DFT results

Formula  Symmetry  System  Method  Remark  Result  experiment
MgCdTe2  I-42d, No. 122  -  DSH  -  calculated band gap 2.76 eV  -
Sc4C2SSe  P-6m2, No. 187  (11-20) surface, 6.9 Å thick layer  HISS+SOC  doubtful: this k-mesh is coarse for a metal  electron affinity 2.77 eV  -
Sn2Si5  C2/m  neutral Si vacancy (site 2 of 5), 42-atom cell, Sn-rich  MACE-MPA-0 (machine-learned potential)  -  formation energy 0.92 eV  -
CdZn3S4  Cm, No. 8  (0 1 0) surface, 3.9 Å thick layer  HSE06  -  calculated band gap 3.96 eV  Cd0.25Zn0.75S (alloy, P63mc): band gap 3.2 eV (film, optical absorption)
Y2NiAl8  P4/mmm, No. 123  -  r2SCAN  -  lattice constant a 4.220 Å; lattice constant c 11.04 Å  -
Pb2FeBiO6  C2/m, No. 12  (0 1 0) surface, 8.5 Å thick layer  r2SCAN  not the ground state  mean distance to the nearest neighbour 2.035 Å; distance between the film's outermost nuclei 8.034 Å; shortest distance between two atoms 1.686 Å  -
Ba2HfS2Se2  I4/mmm, No. 139  -  PBEsol  -  formation energy -1.93 eV per atom  -
Au3Cu4InSn8  P3m1  neutral Sn vacancy (site 4 of 8), 48-atom cell  PBEsol  -  density of states within about 0.4 eV of the Fermi level 0.408 states/eV per atom  -
Mn5O8  R-3m, No. 166  -  HSE12s  -  largest spin moment on one atom 4.285 μB  Mn5O8 (C2/m): ordered moment 2.4 μB (for Mn, 9 K, neutron powder diffraction)
RuCo2Ni3Al6  Pmm2  -  HISS  -  magnetic moment 0.16 μB per atom  -
Y2Cu2O5  C2/m, No. 12  -  r2SCAN+D3(BJ)  -  density of states within about 0.2 eV of the Fermi level 0.281 states/eV per atom  -
L12 TaRh3  -  Cr_Rh defect, on 1 of 24 sublattice sites  PBEsol+DMFT  -  largest lasting moment of a d shell in the paramagnet 2.955 μB; largest instantaneous moment of a d shell 3.317 μB  -